Calculated properties

| formula | symmetry | functional | remark | highest zone-center phonon [cm-1] | experimental value |
|---|---|---|---|---|---|
| CuInS2 | Pnma | DFT-PBEsol | without LO-TO splitting | 360 | CuInS2 (I-42d): highest zone-centre phonon = 328 cm⁻¹ (infrared spectroscopy) |
| Ba2V2O7 | C2/m | PET-OMAD-S (machine-learned potential) | without LO-TO splitting | 880 | - |
| rhombohedral KRhF6 | R-3m, no. 166 | SevenNet-l3i5 (machine-learned potential) | without LO-TO splitting | 561 | - |
| tetragonal TiRu2Pt2Al3 | P4mm, no. 99 | PET-OMat-S (machine-learned potential) | without LO-TO splitting | 406 | - |
| tetragonal TiFe2Co5 | I4/mmm, no. 139 | PET-OMat-S (machine-learned potential) | without LO-TO splitting | 290 | - |
| trigonal MoCo3Si5 | P3m1, no. 156 | MACE-MPA-0 (machine-learned potential) | without LO-TO splitting | 347 | - |
| rhombohedral SrMg2Pt | R3m, no. 160 | DFT-PBEsol | without LO-TO splitting | 314 | - |
| tetragonal Nb4Mo3Cr | P4/mmm, no. 123 | MACE-MPA-0 (machine-learned potential) | without LO-TO splitting | 253 | - |
| tetragonal Ti5MoCu2 | I4/mmm, no. 139 | DFT-PBEsol | without LO-TO splitting | 260 | - |
| monoclinic Zr2Ta2WC5 | C2/m, no. 12 | DFT-PBEsol | without LO-TO splitting | 656 | - |
| tetragonal ordered Mg2.5Zn0.5Cu2 | P4/mmm, no. 123 | MACE-MPA-0 (machine-learned potential) | without LO-TO splitting | 261 | - |
| Ag3InGa3 | P63/mmc | DFT-PBEsol | without LO-TO splitting | 202 | - |